Simulation summary

Q: What does r²SCAN give for a (112)-oriented surface of CCo2GeY (Cmcm)?
A: The γ_surf is 1.64 J m-2.

Q: What does the study of doping limits (r²SCAN, against HSE06's band edges) give for ordered Sr0.25Ca0.75O (Pm-3m)?
A: The CBM energy minus n-type Fermi-level pinning energy is 0.129 eV and the p-type Fermi level limit above Ev is 0.04 eV.

Task: estimate the HSE06 result for a neutral O vacancy in GaGeO3 (P-31m) (O-rich).
Answer: E_f 4.11 eV

Task: estimate the r²SCAN result for La2Pd3Sn5 (Ibam).
Answer: incompressibility 87 GPa

Q: What does r²SCAN+U give for BO4V (I-4)?
A: The formation energy per atom is -2.42 eV atom⁻¹.

Task: estimate the r²SCAN result for Pt3V2 (Immm).
Answer: largest atom-resolved magnetic moment 1.31 Bohr magnetons, net magnetization 0.00 T, absolute DOS spin polarization at EF 0.00 % and energy advantage of parallel spin alignment over the best alternative arrangement -86 meV per magnetic atom

Task: estimate the r²SCAN result for MnCo5Ga2 (I4/mmm).
Answer: crystal density 8.74 g/cm^3, energy above the lowest-energy combination of other phases 28 meV per atom, E_coh 4.21 eV atom⁻¹ and DOS(EF) 0.27 per eV per atom

Task: estimate the r²SCAN result for a (130)-oriented surface of C3TaTi2 (Immm).
Answer: adsorption energy of intact H2O (r²SCAN) -0.66 eV

Task: estimate the r²SCAN result for a S interstitial defect (S_{i}) in HfN4Ti2 (Cmcm) (remark: with the framework broken).
Answer: binding energy Eb of one inserted S atom -3.54 eV

Task: estimate the HSE06 result for GaHo3Te2 (Immm) (remark: 4f levels left out).
Answer: calculated electronic band gap 0.00 eV

Task: estimate the r²SCAN result for a (101)-oriented surface of Ga2MgTe4 (I-4).
Answer: γ_surf 0.43 J m-2

Q: What does r²SCAN+rVV10 give for SnTe3Tl4 (I4/mcm)?
A: The mean atomic volume is 31.7 Å3/atom.
In experiments on SnTe3Tl4 (I4/mcm), the volume is 31.84 Å³/atom (diffraction).